| Crystal | Symmetry | System | Theory | Remark | Result | lab value |
|---|---|---|---|---|---|---|
| Ba2Zr2Ti3O12 | R-3 | +4.5% uniaxial strain along [11-20] | PBEsol | - | CBM effective mass 2.04 m₀ | - |
| 2H-Ge | - | - | r2SCAN | - | lowest q = 0 optical phonon frequency ν_opt (minus sign if imaginary) 54.15 cm⁻¹ | - |
| Ga2AlP3 | Cc | - | HSE06@PBE | - | calculated E_gap 2.29 eV | - |
| Sr6Gd2In4O15 | C2 | - | PBE+U | - | a-axis lattice constant 17.34 angstrom; cell parameter along the b axis 6.019 angstrom; lattice parameter c 8.612 angstrom; conventional unit cell angle β 90.30 degrees | - |
| tetragonal Mn2Sb | P4/nmm | - | SevenNet-0 (machine-learned potential) | not the ground state | atomic volume 16.7 A^3/atom | volume 18.17 Å³/atom (diffraction) |
| HgZnTe2 | P-4m2 | - | Stillinger-Weber (force field) | - | atomic volume 30.9 A^3/atom | - |
| B2 BeNi | - | - | PBE | - | atomic volume 8.9 A^3/atom | - |
| FeCo2Te4 | C2/m | at 10 GPa | PBE | - | atomic volume 18.0 A^3/atom | - |
| SnGeO4 | I41/a | - | PBEsol | doubtful: it includes the strain energy of another functional's geometry | E_f -1.67 eV per atom | - |
| Cs2PbCl3I3 | R3m | - | SevenNet-l3i5+D3(BJ) (machine-learned potential) | - | Voigt–Reuss–Hill shear modulus 3.88 GPa; isotropic Young's modulus in the Voigt–Reuss–Hill (VRH) scheme 10.58 GPa; elastic tensor component C11 19.16 GPa; elastic tensor component C12 10.95 GPa; elastic tensor component C13 8.46 GPa; elastic tensor component C33 20.42 GPa | - |
| PbSrTiSnO6 | P4/mmm | on the lattice of PbSrZrSnO6 | PBEsol | - | CBM effective mass 0.32 m₀ | - |
| orthorhombic NiGe | Pnma | +2% biaxial strain in the (010) plane, other dimensions held | rev-vdW-DF2 | - | DOS within ~0.2 eV of EF 0.353 states/eV per atom | - |